Simulation summary

PBE predicts that LaOH (space group Fddd) (at 6 GPa) has a volume of 16 Å³/atom.
PBEsol gives W2MoO9 (space group Cmmm) a bulk modulus of 180 GPa.
r²SCAN+rVV10 predicts that hexagonal Ta$_2$VC$_3$ (space group P$\bar{6}$) has a volume of 11 Å³/atom.
SevenNet-0+D3(BJ) (machine-learned potential) gives tetragonal InGaY$_2$N$_4$ (space group P$\bar{4}$2m) (biaxial ε$_∥$ = -0.75%, (100) plane) an energy relative to the unstrained cell of 0.617 meV/atom and a mean in-plane stress, positive in tension of -0.844 GPa.
PBEsol predicts that MnHfSi (space group Cmcm) has a volume of 15 Å³/atom.
PBEsol predicts that Hf3N4 (space group Fd-3m) has a mean electron mass of 0.25 m_e.
LDA predicts that hexagonal silicon carbide (space group P$\bar{6}$m2) has a computed smallest direct gap of 2.804 eV. In experiments on SiC (3C, F-43m), the smallest direct gap is 5.8 eV (X5v-X1c critical point transition, assigned with band calculation, reflectivity).
PBEsol predicts that orthorhombic W$_3$Mo$_2$Si$_{10}$ (space group Fmmm) (uniaxial ε_[100] = +4.5%, ε$_⊥$ = 0) has a density of states within about 0.4 eV of the Fermi level of 0.130 states/eV per atom, an energy relative to the unstrained cell of 36.19 meV/atom and a uniaxial stress, positive in tension of 18.36 GPa.
PBEsol predicts that monoclinic Sr$_2$CdTeO$_6$ (space group C2/m) (fixed Sr$_2$MgTeO$_6$ cell) has a mean electron mass of 0.41 m_e.
r2SCAN predicts that hexagonal MnNi$_3$ (space group P$\bar{6}$m2) (remark: doubtful) has an energy of formation of 0.0 eV/atom.
PBE predicts that Co2TiRuSi8 (space group Pmm2) (on the lattice of Co2NiRuSi8) has a computed band gap of 0.0 eV.
PBE+U predicts that orthorhombic Li$_2$MnNiO$_3$ (space group P2$_1$2$_1$2$_1$) has an energy of formation of -1.7 eV/atom.
r²SCAN+D3(BJ) predicts that orthorhombic Nb$_2$WMoSe$_8$ (space group Pmm2) has a volume of 21 Å³/atom.
LDA predicts that monoclinic Fe$_5$Co$_3$B$_4$ (space group Cm) (biaxial ε$_∥$ = -1.6%, (010) plane) has a lattice constant a of 6.819 Å, a lattice constant b of 4.163 Å, a lattice constant c of 6.878 Å, a density of 8.493 g/cm³, a mean distance to the nearest neighbour of 2.067 Å and a shortest distance from Co to its first shell of neighbours of 2.068 Å.
PET-OMat-S (machine-learned potential) predicts that orthorhombic AlWN$_2$ (space group Imm2) has an energy of formation of -0.4 eV/atom.
PET-OMat-S (machine-learned potential) gives cubic W$_4$AlS$_8$ (space group F$\bar{4}$3m) (remark: without LO-TO splitting) a top optical phonon of 431 cm-1.
PET-OMAD-S (machine-learned potential) predicts that rhombohedral CaGa$_2$As$_2$ (space group R$\bar{3}$m) (uniaxial ε_[11$\bar{2}$0] = +2%, ε$_⊥$ = 0) has a lowest optical phonon at the zone centre (negative if imaginary) of 68.99 cm⁻¹.
revTPSS gives cubic NbCo$_2$ (space group Fd$\bar{3}$m) a computed band gap of 0.0 eV. In the lab, NbCo2 (Fd-3m) shows a band gap of 0 eV (MgCu2 type, a metal, no gap).
LDA predicts that hexagonal TaNbP$_2$ (space group P$\bar{6}$m2) (biaxial ε$_∥$ = +2.25%, (0001) plane) (remark: doubtful) has a density of states within about 0.2 eV of the Fermi level of 0.227 states/eV per atom.
r2SCAN predicts that monoclinic silver chromite (space group C2/m) has a computed band gap of 1.5 eV. Experiment gives AgCrO2 (R-3m) a band gap of 1.68 eV.
PBE gives orthorhombic yttrium niobate (space group Cmmm) a volume of 13 Å³/atom. Measurements on YNbO4 (C2/c) find a volume of 12.36 Å³/atom (diffraction).
MACE-MPA-0 (machine-learned potential) predicts that orthorhombic BaCaMg$_2$Zn$_2$ (space group Amm2) (biaxial ε$_∥$ = -1%, (100) plane) has an energy relative to the unstrained cell of 0.864 meV/atom and a mean in-plane stress, positive in tension of -0.532 GPa.
PBEsol predicts that orthorhombic MnCoNi$_6$ (space group Pmm2) has a lattice constant a of 4.009 Å, a lattice constant b of 4.935 Å, a lattice constant c of 4.289 Å, a density of 9.119 g/cm³ and a mean distance to the nearest neighbour of 2.439 Å.
GW (G₀W₀@PBE) gives monoclinic SnSiO$_4$ (space group P2$_1$/c) a computed band gap of 4.2 eV.
HSE06 predicts that a two-dimensional crystal of GeSnSSe$_3$ (fixed TiSnSSe$_3$ cell) has a computed band gap of 0.7 eV.
PBE gives CrN (space group Fm-3m) (on the lattice of NbN) a density of states within about 0.2 eV of the Fermi level of 0.539 states/eV per atom, a spin polarisation near the Fermi level of 79.73 % and a largest spin moment on one atom of 3.090 μB. When unstrained CrN (Fm-3m) is measured, the ordered moment is 2.4 μB (for Cr, in the orthorhombic phase below the Néel point, by neutron diffraction).
PBE gives zincite (zinc oxide) (shear strain of +5.4% between the [1$\bar{1}$00] and [0001] directions) a mean distance to the nearest neighbour of 2.002 Å, a shortest distance from Zn to its first shell of neighbours of 2.001 Å and a longest distance from Zn to its first shell of neighbours of 2.013 Å.
PET-OMAD-S (machine-learned potential) gives trigonal InGaPSb (space group P3m1) (biaxial ε$_∥$ = +0.8%, (0001) plane) an energy relative to the unstrained cell of 0.989 meV/atom and a mean in-plane stress, positive in tension of 0.734 GPa.
HSE06 predicts that orthorhombic SrCaH$_4$ (space group Cmc2$_1$) (external pressure of 2 GPa) has a computed smallest direct gap of 3.188 eV.
LDA predicts that a two-dimensional crystal of InAsSTe$_2$ has a density of states within about 0.2 eV of the Fermi level of 0.161 states/eV per atom.
SCAN gives W2CuAl5 (space group P4/mmm) (+1.6% biaxial strain in the (110) plane) a computed band gap of 0.0 eV.
PBE+D4 predicts that Cd8SSeTe6 (space group Pmm2, orthorhombic) has a mean electron mass of 0.05 m_e.